{"compound": "Nb4S3Te5", "space_group": "Pm, No. 6", "method": "r2SCAN+D3(BJ)", "volume [Å³/atom]": 24.7}
{"compound": "Li2ClI", "space_group": "R-3m, No. 166", "system": "under biaxial strain of -2.4% in the (10-10) plane", "method": "DFT-PBE", "volume [Å³/atom]": 21.9}
{"compound": "Ba2SnTiO6", "space_group": "Fm-3m", "method": "DFT-PBEsol", "volume [Å³/atom]": 13.4}
{"compound": "CaCd2", "space_group": "P6/mmm, No. 191", "method": "DFT-PBE", "volume [Å³/atom]": 26.6}
{"compound": "SiGe5", "space_group": "P21", "method": "PET-MAD-S 1.6 (machine-learned potential)", "volume [Å³/atom]": 20.4}
{"compound": "RuCoSi4", "space_group": "R-3m, No. 166", "system": "3 GPa", "method": "DFT-PBEsol", "volume [Å³/atom]": 13.4}
{"compound": "ZnSiAsSb", "space_group": "R3m", "system": "-1% biaxial strain in the (0001) plane", "method": "SevenNet-l3i5 (machine-learned potential)", "volume [Å³/atom]": 24.9}
{"compound": "zirconia", "space_group": "Pca2_1, No. 29", "method": "DFT-r2SCAN", "volume [Å³/atom]": 11.4, "observed": "volume = 11.28 Å³/atom (diffraction)"}
{"compound": "Zn2HfSnO6", "space_group": "R3, No. 146", "method": "DFT-PBE", "volume [Å³/atom]": 11.8}
{"compound": "Mg5ZnO6", "space_group": "P31m, No. 157", "system": "under biaxial strain of +2% in the (10-10) plane", "method": "PET-MAD-S 1.6 (machine-learned potential)", "volume [Å³/atom]": 12.0}
{"compound": "MoWS4", "space_group": "P-6m2, No. 187", "system": "under biaxial strain of -2% in the (0001) plane", "method": "DFT (LDA)", "volume [Å³/atom]": 16.5}
{"compound": "YMnF6", "space_group": "P4_2/mcm, No. 132", "method": "PBE+U", "volume [Å³/atom]": 12.4}
{"compound": "MgCdZn2S4", "space_group": "Pm, No. 6", "method": "RPBE+D3", "volume [Å³/atom]": 21.7}
{"compound": "SrV2B2O7", "space_group": "R32, No. 155", "method": "PBE+U", "volume [Å³/atom]": 16.0}
{"compound": "ZrPt2NiGe4", "space_group": "Pm, No. 6", "system": "uniaxial strain ε = +1% along [010]", "method": "PET-OMat-S (machine-learned potential)", "volume [Å³/atom]": 17.1}
{"compound": "K2NiAs2", "space_group": "Cmcm", "method": "DFT (LDA)", "volume [Å³/atom]": 24.2, "observed": "volume = 26.32 Å³/atom (diffraction)"}